[LDA] CaZr2Ir2 [Fmmm]: calculated band gap = 0.00 eV
[MN12-L] SrCu [R-3m], ε_[0001] = -1%, uniaxial: calculated band gap = 0.00 eV
[DD-r²SCANH] BeO2 [Pa-3]: calculated band gap = 7.82 eV
[SCAN+rVV10] SnSi2O6 [C2]: calculated band gap = 3.97 eV
[r²SCAN] Mn2Co4Al3In3 [I4/mmm]: calculated band gap = 0.00 eV
[HSE06] TiPdGeSi [Pmn2_1]: calculated band gap = 0.00 eV
[PBEsol+D3(BJ)] In2AlP2As [I-4m2], +1.6% equibiaxial strain in (001): calculated band gap = 0.78 eV
[LDA (VWN)] RbNbO3 [R3m]: calculated band gap = 2.80 eV
[DSH] ScInN2 [Pmma]: calculated band gap = 2.07 eV
[HSEsol] Na2CaGeCl6 [R3], under 1 GPa pressure: calculated band gap = 4.99 eV
[vdW-DF-cx] zirconium triselenide (ZrSe3) [P2_1/m], +3% equibiaxial strain in (001): calculated band gap = 0.63 eV [experimental value: unstrained ZrSe3 (ZrSe3 type, P21/m): optical gap 1.2 eV (optical absorption)]
[r²SCAN0] NaLiHg2I6 [Cm]: calculated band gap = 3.25 eV
[HSE12s] LaYSeTe [R3m]: calculated band gap = 0.00 eV
[revM11] P2Se [P21/m], -0.75% biaxial strain in the (001) plane: calculated band gap = 4.35 eV
[HSE06] Ta2Mn [I4/mcm]: calculated band gap = 0.00 eV
[HSE06] cubic zirconium(IV) oxide [Fm-3m]: calculated band gap = 5.00 eV [experimental value: band gap 5.8 eV (cubic fluorite, indirect)]
[DD-RSH-CAM] PtSiS3 [C2/m]: calculated band gap = 3.25 eV
[HSE06] BaAg3In [I4mm]: calculated band gap = 0.00 eV
[rMS-RPBEl] hexagonal GaTe [P63/mmc], +3.6% shear strain between [11-20] and [1-100]: calculated band gap = 0.32 eV [experimental value: GaTe (P63/mmc): smallest direct gap 1.45 eV (film, optical transmission)]
[LAK] rock-salt HfN [Fm-3m]: calculated band gap = 0.00 eV [experimental value: band gap 0 eV (a metal, no gap)]
[HSE06] HfNi6Sn [P4/mmm]: calculated band gap = 0.00 eV
[HSE06] HfZrIr2As2 [P-4m2]: calculated band gap = 0.70 eV
[PBEsol] In2Ti2O7 [C2/m], (001)-plane biaxial strain: -3%, cell clamped out of plane: calculated band gap = 3.33 eV
[LDA] RbKZnSn [P2_1/m], (001)-plane biaxial strain: +3.6%, cell clamped out of plane (remark: doubtful: the k-points may have missed a band edge, or a crossing of bands): calculated band gap = 0.20 eV